At the DFT-r2SCAN level, AlGa5Ir6 (No. 71) shows a reflectivity (450 nm) of 44 %, a reflectivity (550 nm) of 45 %, a reflectivity (633 nm) of 48 % and a reflectivity (650 nm) of 48 %.

At the DFT-HSE06 level, AuSbTe2 (R-3m) shows a theoretical band gap with SOC of 0.00 eV.

According to r2SCAN+rVV10, CsHS3 (No. 4) has a theoretical bandgap energy of 1.97 eV.

At the DFT-r2SCAN level, AuPdMg (No. 8) shows a N(E_F) of 0.23 per eV per atom.

According to DFT-r2SCAN, AlPtNb2 (No. 123) has an ε″ (interband, 0.5 eV) of 124, an ε″ (interband, 0.75 eV) of 79, an ε″ (interband, 1 eV) of 42, an ε″ (interband, 1.25 eV) of 25, an ε″ (interband, 1.5 eV) of 23 and an ε″ (interband, 2 eV) of 20.

At the r2SCAN+rVV10 level, Tl2SbBr5 (No. 5) shows an E_form of -0.75 eV/atom.

According to DFT-r2SCAN, Ga5CuSc (No. 123) has a reflectivity (450 nm) of 67 %, a reflectivity (550 nm) of 66 %, a reflectivity (633 nm) of 66 % and a reflectivity (650 nm) of 65 %.

As measured, Zn2SrSb2 (P-3m1) has a band gap of 0.27 eV (polycrystal, thermal gap from the Seebeck maximum). According to GW (G₀W₀@HSE06), Zn2SrSb2 (No. 164) has a theoretical smallest direct gap of 0.54 eV, a Z_VBM of 0.78 and a quasiparticle residue at the bottom of the conduction band of 0.79.